Simulation summary

With DFT-PBEsol, we obtain for BaPtAuAsSb in P4/nmm a calculated bandgap of 0.00 eV.
Calculations on rhombohedral FePd₂Al₄ in R3̄m, rhombohedral with DFT-PBEsol yield a calculated bandgap of 0.00 eV.
With DFT-r2SCAN, we obtain for orthorhombic VCuAu in Ama2, orthorhombic a calculated bandgap of 0.00 eV.
With DFT-r2SCAN, we obtain for rhombohedral ordered In₀.₅Al₀.₅As₀.₅Sb₀.₅ in R3m, rhombohedral (remark: doubtful: the gap is so narrow that the bands may be crossed or inverted) a calculated bandgap of 0.12 eV.
Calculations on the (10-10) surface of Sc3RuGa2Al3 in P-62m (17.2 Å film) with DFT-HSE06 yield a calculated bandgap of 0.00 eV.
With DFT-HSE06, we obtain for a (110)-oriented cubic KBaSb surface in F4̄3m, cubic (film 11.5 angstroms in thickness) a calculated bandgap of 1.30 eV.
With rVV10, we obtain for gamma-CuI in F4̄3m, cubic a calculated bandgap of 1.00 eV. Experiment gives it a band gap of 3.12 eV (zincblende, direct, T up to about 10 K).
Calculations on orthorhombic BaPdSe₂ in Cmcm, orthorhombic with GW (G0W0 from r2SCAN) yield a calculated bandgap of 0.79 eV.
With DFT-HSE06, we obtain for the (100) surface of α-WB in I41/amd (6.2 Å film) a calculated bandgap of 0.00 eV. In the lab, bulk WB (I41/amd) shows a band gap of 0 eV (a metal, no gap).
Calculations on hexagonal LuTeH in P6̄m2, hexagonal with DSH yield a calculated bandgap of 2.22 eV.
Calculations on a (110)-oriented tetragonal MgMnAu₂ surface in P4/mmm, tetragonal (film 11.3 angstroms in thickness) with DFT-PBEsol yield a calculated bandgap of 0.00 eV.
Calculations on the (001) surface of clinopyroxene CaZnGe2O6 in C2/c (10.5 Å film) with DFT-HSE06 yield a calculated bandgap of 4.29 eV.
With TM, we obtain for a 2D sheet of monoclinic HfMoSn₃Se₁₀ in Cm, monoclinic (thickness of 2 layers) a calculated bandgap of 0.00 eV.
Calculations on a (100)-oriented tetragonal ScNi₂P₂ surface in I4/mmm, tetragonal (film 7.4 angstroms in thickness) with DFT-HSE06 yield a calculated bandgap of 0.00 eV.
With r2SCAN+SOC, we obtain for a (100)-oriented orthorhombic SrMgPtGa₂ surface in Imm2, orthorhombic (film 6.5 angstroms in thickness) a calculated bandgap of 0.00 eV.
With PBEsol+DMFT, we obtain for NbVS5 in P21/m a calculated bandgap of 0.00 eV.
Calculations on orthorhombic Sr₄Pd₂LiCuAs₄ in Imm2, orthorhombic with DFT-PBEsol yield a calculated bandgap of 0.00 eV.
With HSE12s, we obtain for cubic Rb₂AgRhCl₆ in Fm3̄m, cubic a calculated bandgap of 2.56 eV.
With PBEsol+DMFT, we obtain for CrAlSe3 in Cmc21 a calculated bandgap of 1.00 eV.
Calculations on a slab model of the (110) surface of MgY₂Ag (thickness of about 10 Å, with substitution of the outermost Ag by Cd) with DFT-r2SCAN yield a calculated bandgap of 0.00 eV.
Calculations on a (110)-oriented tetragonal Ti₃Ir₂Pt surface in P4/mmm, tetragonal (film 8.1 angstroms in thickness) with DFT-HSE06 yield a calculated bandgap of 0.00 eV.
With DFT (LDA), we obtain for triclinic ordered Hf₀.₅Ti₀.₅TaPtS₆ in P1, triclinic a calculated bandgap of 0.00 eV.
Calculations on the (110) surface of Eu2RuH6 in Fm-3m (5.2 Å film) with DFT-r2SCAN yield a calculated bandgap of 0.00 eV.
With DFT-HSE06, we obtain for monoclinic Sc₃Al₅Ir₄Co₂Ni₂ in Pm, monoclinic a calculated bandgap of 0.00 eV.
Calculations on orthorhombic K₂TlInAu₄I₈ in P222, orthorhombic with GW (G0W0 from PBE) (remark: doubtful: the step to a band edge, which was taken from another method's bands, may not hold here) yield a calculated bandgap of 3.51 eV.
Calculations on a (001)-oriented monoclinic Sc₅Co₂ surface in C2/c, monoclinic (film 9.5 angstroms in thickness) with DFT-r2SCAN yield a calculated bandgap of 0.00 eV.
With DFT-HSE06, we obtain for a slab model of the (001) surface of NiAu (thickness of about 14 Å, with substitution of the outermost Au by Pd) a calculated bandgap of 0.00 eV.
With DFT (LDA), we obtain for a (110)-oriented orthorhombic RuB₂ surface in Pmmn, orthorhombic (film 7.3 angstroms in thickness) a calculated bandgap of 0.00 eV. Measurements on bulk RuB2 (Pmmn) find a band gap of 0 eV (a metal, no gap).
With DFT-PBEsol, we obtain for the (110) surface of K2NiF6 in Fm-3m (11.4 Å film) a calculated bandgap of 1.47 eV.
Calculations on TiMnCo2 in P4/mmm with LDA (VWN) yield a calculated bandgap of 0.00 eV.
With DFT (LDA), we obtain for Ti3Ir2NiGa2Si in Amm2 a calculated bandgap of 0.00 eV.
Calculations on the (100) surface of RuNiGeSi in P21 (4.6 Å film) with DFT-PBEsol yield a calculated bandgap of 0.00 eV.